Simulation summary

When tetragonal SrBe2N2 (I4/mcm, No. 140) is calculated with r2SCAN+rVV10, the volume is 12 Å³/atom. In the lab, SrBe2N2 (I4/mcm) shows a volume of 11.93 Å³/atom (diffraction). We ran r2SCAN meta-GGA on perovskite CaNbO3 and found that its volume is 12 Å³/atom. We ran r2SCAN meta-GGA on MnFeP2 (Pmc21) and found that its volume is 12 Å³/atom. We ran r2SCAN meta-GGA on Ag3Au5 (Cmmm) and found that its volume is 17 Å³/atom. When hexagonal SrCa4(PO4)3F (P6_3, No. 173) is calculated with r2SCAN meta-GGA, the volume is 13 Å³/atom. When Y3Ir2Si3 (Cmcm) is calculated with r2SCAN meta-GGA, the volume is 19 Å³/atom. We ran r2SCAN meta-GGA on orthorhombic Mn3Pd5 (Cmmm, No. 65) and found that its volume is 15 Å³/atom. When trigonal SbS (P-3m1, No. 164) is calculated with r2SCAN+rVV10, the volume is 26 Å³/atom.